Computed values

Within DFT (PBEsol), B2 RhAl [Pm-3m] (at 3 GPa) (remark: without LO-TO splitting) is found to have a highest phonon wavenumber at q = 0 (without LO–TO splitting) of 299 cm⁻¹.

tetragonal Cd4Sr [#139] was studied in r2SCAN meta-GGA (remark: without LO-TO splitting), where its highest phonon wavenumber at q = 0 (without LO–TO splitting) equals 145 cm⁻¹.

Within PET-MAD-S 1.6 (machine-learned potential), fluorite-type cobalt disilicide [#225] (remark: without LO-TO splitting) is found to have a highest phonon wavenumber at q = 0 (without LO–TO splitting) of 305 cm⁻¹.

Within PET-OMAD-S (machine-learned potential), L12 Pt3Sc (remark: without LO-TO splitting) is found to have a highest phonon wavenumber at q = 0 (without LO–TO splitting) of 228 cm⁻¹.

Within DFT (PBEsol), carbon dioxide-V (remark: without LO-TO splitting) is found to have a highest phonon wavenumber at q = 0 (without LO–TO splitting) of 1089 cm⁻¹. In the lab, CO2 (alpha-CO2 (cubic), Pa-3) shows a highest zone-centre phonon of 2344 cm⁻¹ (film, 65 K, infrared transmission spectroscopy).

trigonal HgPb2Te3 [#164] was studied in PET-OMAD-S (machine-learned potential) (remark: without LO-TO splitting), where its highest phonon wavenumber at q = 0 (without LO–TO splitting) equals 108 cm⁻¹.

Cu3Au-type Pt3Ti was studied in PET-OMat-S (machine-learned potential) (remark: without LO-TO splitting), where its highest phonon wavenumber at q = 0 (without LO–TO splitting) equals 168 cm⁻¹.

Within PET-OMAD-S (machine-learned potential), L21 GaHfNi2 (remark: without LO-TO splitting) is found to have a highest phonon wavenumber at q = 0 (without LO–TO splitting) of 193 cm⁻¹.